Computed values

formula	symmetry	system	method	remark	result	expt.
In4PAsSb2	Cm	+1% biaxial strain in the (001) plane	DFT-PBEsol	-	lattice constant a 14.85 Å; unit-cell edge length b 4.464 Å; cell parameter along the c axis 7.595 Å; theoretical density 5.426 g/cm³; mean distance to the closest neighbouring atom 2.651 Å; smallest first-neighbour distance of indium 2.558 Å	-
WCrB8	C2/m, No. 12	-3% biaxial strain in the (100) plane	DFT-PBE	-	cell volume per atom 7.7 Å³/atom	-
NaAgSe	P4/nmm, No. 129	-1.5% biaxial strain in the (001) plane	PBE+D3(BJ)	-	strain energy per atom 2.279 meV/atom; average in-plane stress (tensile positive) -1.176 GPa	-
cubic perovskite SrCoO3	Pm-3m	spins ferromagnetic	AM05	-	average DOS within approximately ±0.4 eV of the Fermi level 0.723 states/eV per atom; spin polarization near EF -71.51 %; maximum site-projected spin moment 1.810 μB	SrCoO3 (cubic perovskite, Pm-3m): ordered moment 2.5 μB (single crystal, for Co, high-pressure synthesis)
In2Fe2CSe	P4mm, No. 99	-0.8% biaxial strain in the (001) plane	DFT-PBEsol	-	lattice constant a 3.542 Å; cell parameter along the c axis 8.216 Å; theoretical density 6.963 g/cm³; mean distance to the closest neighbouring atom 2.325 Å; smallest first-neighbour distance of indium 2.813 Å; longest In–X distance (X = first-shell neighbor) 3.726 Å	-
B1 CsBr	-	-3% biaxial strain in the (001) plane	DFT-HSE06	-	calculated VBM–CBM gap 5.51 eV	unstrained CsBr (CsCl type, Pm-3m): band gap 7.3 eV (mostly low-temperature values)
Gd2O3	P-4m2	-	DFT-PBEsol	-	lattice constant a 3.784 Å; cell parameter along the c axis 5.549 Å; theoretical density 7.575 g/cm³; mean distance to the closest neighbouring atom 2.284 Å	Gd2O3 (phase not stated): density 7.41 g/cm³ (theoretical density)
NaLaCu10	P6/mmm, No. 191	on the lattice of NaLaPd10	optB88-vdW	-	average DOS within approximately ±0.4 eV of the Fermi level 0.422 states/eV per atom	-
ordered W0.5Mo0.5N	P-6m2, No. 187	-	RPBE	-	average DOS within approximately ±0.2 eV of the Fermi level 0.567 states/eV per atom	-
Ga3P2As	P3m1	-	HSE06@PBE	-	calculated minimum direct energy gap 2.252 eV	-
Ni2Tl3O4	Fddd, No. 70	-	PBE+U	-	maximum site-projected spin moment 1.780 μB	-
KLiTaNbO6	R3, No. 146	-	vdW-DF-cx	-	CBM effective mass 1.84 m0	-
PtAgCu4	Pm, No. 6	-	DFT-PBEsol	-	calculated VBM–CBM gap 0.00 eV	-
thiospinel CuIr2S4	Fd-3m, No. 227	-	DFT-PBE	-	theoretical density 7.815 g/cm³; mean distance to the closest neighbouring atom 2.347 Å; lattice constant a 9.931 Å; average Ir-site bond length (6 nearest neighbors) 2.382 Å	density 7.84 g/cm³ (cuproiridisite), a = 9.85 Å (cubic spinel, 300 K, powder XRD)
TiMoS2Se2	P3m1, No. 156	-1.5% uniaxial strain along [1-100], other dimensions held	GFN1-xTB (tight binding)	doubtful: it relaxed to a cell whose proportions differ from the given one's by over 8%	strain energy per atom 1.579 meV/atom; uniaxial stress (+ tensile, − compressive) -1.900 GPa	-
Al2InGa3As6	P31m, No. 157	-0.8% biaxial strain in the (0001) plane	MACE-MPA-0 (machine-learned potential)	-	lowest ω_opt(Γ) (< 0 if imaginary) 59.59 1/cm	-